{"formula": "TiCd", "sg": "P4/nmm", "case": "+2% biaxial strain in the (001) plane", "xc": "PET-MAD-S 1.6 (machine-learned potential)", "cell volume per atom [A^3/atom]": 19, "measured": "unstrained TiCd (P4/nmm): volume 18.88 Å³/atom (diffraction)"}
{"formula": "PtCu3", "sg": "Pmmm", "xc": "DFT-LDA", "cell volume per atom [A^3/atom]": 12}
{"formula": "NaNCO", "sg": "R3m", "case": "at p = 7.5 GPa", "xc": "DFT-LDA", "electron effective mass [m0]": 0.57}
{"formula": "AlB2-type TiB2", "sg": "P6/mmm", "xc": "r2SCAN meta-GGA", "DOS near EF (about ±0.2 eV) [states/eV per atom]": 0.126}
{"formula": "W2GeSi3", "sg": "P4mm", "xc": "DFT (PBEsol)", "basal-plane resistivity scaling figure of merit (ρ0λ) [10⁻¹⁶ Ω m²]": 50.36, "c-axis resistivity–mean free path product [10⁻¹⁶ Ω m²]": 37.07, "Poisson's ratio (Voigt–Reuss–Hill average)": 0.173, "longitudinal sound speed in the polycrystalline material [km s⁻¹]": 6.652, "isotropic aggregate VS [km s⁻¹]": 4.184, "elastic Debye temperature θD [K]": 572.4}
{"formula": "InAlP2", "sg": "P3m1", "case": "constrained to the GaAlP2 lattice", "xc": "RPBE", "calculated band-gap energy [eV]": 1.5, "measured": "Al0.5In0.5P (alloy, F-43m): smallest direct gap 2.69 eV (film, 5 K)"}
{"formula": "zinc-blende AlAs", "sg": "F-43m", "case": "+2% biaxial strain in the (111) plane", "xc": "DFT (PBEsol)", "orientationally averaged effective hole mass (harmonic average) [m0]": 0.218, "E_strain [meV/atom]": 8.614, "mean in-plane stress (negative in compression) [GPa]": 2.969}
{"formula": "TaAs2", "sg": "I4/mmm", "xc": "DFT-LDA", "DOS near EF (about ±0.2 eV) [states/eV per atom]": 0.441, "average Fermi velocity [10⁵ m/s]": 9.046}
{"formula": "CSi3", "sg": "R3m", "xc": "DFT (PBEsol)", "D_calc [g/cm3]": 2.825, "mean nearest-neighbor separation [angstrom]": 2.012, "cell parameter a [angstrom]": 3.295, "c lattice constant [angstrom]": 18.06, "average C-site bond length (4 nearest neighbors) [angstrom]": 1.962}
{"formula": "Pb2SnS2Se", "sg": "P-3m1", "xc": "PET-OMAD-S (machine-learned potential)", "K0 [GPa]": 53}
{"formula": "PbAs2O6", "sg": "P-31m", "xc": "DFT-LDA", "calculated minimum vertical band gap [eV]": 2.534}
{"formula": "Cs2AgSbCl6 double perovskite", "sg": "Fm-3m", "xc": "PET-OMAD-S (machine-learned potential)", "polycrystalline shear modulus in the Voigt-Reuss-Hill approximation [GPa]": 10.25, "VRH Young's modulus [GPa]": 27.58, "elastic tensor component C11 [GPa]": 47.00, "elastic tensor component C12 [GPa]": 20.94, "elastic tensor component C44 [GPa]": 8.73, "Poisson's ratio (Voigt–Reuss–Hill average)": 0.345}
{"formula": "SrLaBi", "sg": "Imm2", "xc": "vdW-DF", "DOS near EF (about ±0.4 eV) [states/eV per atom]": 1.095}
{"formula": "WNbCSi", "sg": "P3m1", "xc": "DFT (PBEsol)", "remark": "without LO-TO splitting", "highest phonon wavenumber at q = 0 (without LO–TO splitting) [cm⁻¹]": 645}
{"formula": "TiSi2C3", "sg": "P3m1", "case": "-1.5% biaxial strain in the (0001) plane", "xc": "DFT (PBEsol)", "cell volume per atom [A^3/atom]": 11}
{"formula": "HgBe2P2", "sg": "P-3m1", "xc": "optB88-vdW", "enthalpy of formation [eV/atom]": 0.0}